Simulation summary

formula; space group; case; functional; remark; result; experiment
WAl4; Cm; -; PET-MAD (a learned potential that was trained on r²SCAN), at its own relaxed structure and not DFT's; -; average volume per atom 15.9 Å3/atom; -
post-perovskite CaPtO3; -; -; AM05; -; bulk modulus B_0 159 GPa; -
IrSi3; P63mc; -; OFR2; -; average volume per atom 15.4 Å3/atom; volume 13.57 Å³/atom (diffraction)
Cs3Cu2I5; Pnma; -; optB88-vdW; -; "unit cell dimension a 10.149 Å; length of lattice vector b 11.619 Å; length of lattice vector c 14.201 Å"; a = 10.174, b = 11.653, c = 14.362 Å (diffraction, on the paper's own axes)
CaAlSiN3; Cc; -; r²SCAN; -; cohesive energy E_coh 5.65 eV/atom; -
triuranium silicide; I4/mcm; -; optB88-vdW; -; E_f -0.22 eV/atom; formation enthalpy -22 kcal/mol (298 K)
GdPd; Cmcm; -; RPBE; -; "unit cell dimension a 3.852 Å; length of lattice vector b 10.861 Å; length of lattice vector c 4.604 Å"; a = 3.736, b = 10.55, c = 4.548 Å (diffraction, on the paper's own axes)
rhombohedral Bi2Se3; R-3m; -; revTPSS; -; average volume per atom 29.6 Å3/atom; volume 28.38 Å³/atom (diffraction)
BiMg2VO6; Pnma; -; r²SCAN+D3; -; average volume per atom 13.0 Å3/atom; -
TlCl; Pm-3m; -; PBE0; -; average volume per atom 29.1 Å3/atom; volume 29.68 Å³/atom (diffraction)
rock-salt barium selenide; -; -; PBE+D3; -; "highest zone-center phonon frequency with LO-TO splitting 170 cm⁻¹; LO phonon frequency at Γ 170 cm⁻¹"; zone-centre LO phonon 156 cm⁻¹
spinel CdCr2S4; Fd-3m; -; HSEsol; of the electrons alone, at long wavelengths; "refractive index n 2.74; Δn 0.000"; refractive index 2.84 (spinel, at 10000 nm, 298 K, ellipsometry)
Cs2Sb; Pnma; -; GGA-PBE; it relaxed far from the starting structure; "unit cell dimension a 16.711 Å; length of lattice vector b 6.604 Å; length of lattice vector c 11.155 Å"; a = 15.985, b = 6.319, c = 10.995 Å (diffraction, on the paper's own axes)
K3Nb2AsSe11; Cc; -; GGA-PBEsol; -; average volume per atom 27.1 Å3/atom; volume 27.76 Å³/atom (diffraction)
cubic RbBH4; F-43m; -; r²SCAN; -; "orientation-averaged shear modulus G 8.76 GPa; tensile modulus (isotropic) 21.9 GPa; polycrystalline Poisson's ratio ν 0.247; elastic stiffness constant C11 35.0 GPa; elastic stiffness constant C12 4.1 GPa; elastic stiffness constant C13 4.1 GPa"; -
Ba3P3O10Cl; Pca21; -; r²SCAN; -; "unit cell dimension a 14.310 Å; length of lattice vector b 5.626 Å; length of lattice vector c 14.233 Å"; a = 14.277, b = 5.597, c = 14.159 Å (293 K, diffraction, on the paper's own axes)
alpha-tin selenide; -; structure relaxed with r2SCAN+rVV10; an optimally tuned hybrid with spin-orbit coupling; -; theoretical bandgap 1.01 eV; band gap 0.94 eV (orthorhombic Pnma layered, powder, 300 K, diffuse reflectance)
diopside (calcium magnesium metasilicate); C2/c; -; r²SCAN+rVV10; -; "elastic stiffness constant C33 285 GPa; elastic stiffness constant C44 84.6 GPa; elastic stiffness constant C66 81.8 GPa"; -
Rb4Ge(P2Se6)2; Pca21; -; HSE06+D3; -; theoretical E_g^dir 2.22 eV; -
NbRh3; Pm-3m; -; GGA-PBE; -; unit cell dimension a 3.891 Å; a = 3.865 Å (L1_2)
NbSe3; P21/m; -; RPBE; it relaxed far from the starting structure; average volume per atom 28.0 Å3/atom; volume 21.39 Å³/atom (diffraction)
tantalum; Im-3m; -; AM05; -; "elastic stiffness constant C33 283 GPa; elastic stiffness constant C44 79.1 GPa; elastic stiffness constant C66 79.1 GPa"; C44 82 GPa (single crystal, 300 K)
Bi4Si3O12; I-43d; -; r²SCAN; -; "elastic stiffness constant C33 145 GPa; elastic stiffness constant C44 53.8 GPa; elastic stiffness constant C66 53.8 GPa"; -
KEuGeS4; P2_1; -; revPBE; -; E_f -1.08 eV/atom; -
frohbergite (iron ditelluride); -; -; r²SCAN+D4; -; net spin moment 0.00 μ_B/atom; -
lillianite Pb3Bi2S6; -; -; rev-vdW-DF2; -; "orientation-averaged shear modulus G 16.5 GPa; tensile modulus (isotropic) 44.7 GPa; polycrystalline Poisson's ratio ν 0.359; elastic stiffness constant C11 93.7 GPa; elastic stiffness constant C12 40.9 GPa; elastic stiffness constant C13 31.5 GPa"; -
Ca2CuO3; Immm; -; PBE+D3; -; site-resolved spin magnetic moment of Cu 0.26 μB; ordered moment 0.1 μB (for Cu, approximate value)
ScOs2; P6_3/mmc; -; r²SCAN0; -; "unit cell dimension a 5.161 Å; length of lattice vector c 8.512 Å"; a = 5.179, c = 8.484 Å (C14)
rock-salt hafnium nitride; -; -; BLYP; -; bulk modulus B_0 246 GPa; bulk modulus 306 GPa (rock salt)
perovskite potassium magnesium fluoride; Pm-3m; -; r²SCAN+D3; -; average volume per atom 12.4 Å3/atom; volume 12.70 Å³/atom (diffraction)
zirconium silicon sulfide; P4/nmm; -; LDA; -; "unit cell dimension a 3.499 Å; length of lattice vector c 7.970 Å"; a = 3.544, c = 8.055 Å (diffraction)
tetragonal magnesium hydride; -; r²SCAN-relaxed geometry; HSE06 with spin-orbit coupling; -; theoretical bandgap 4.84 eV; -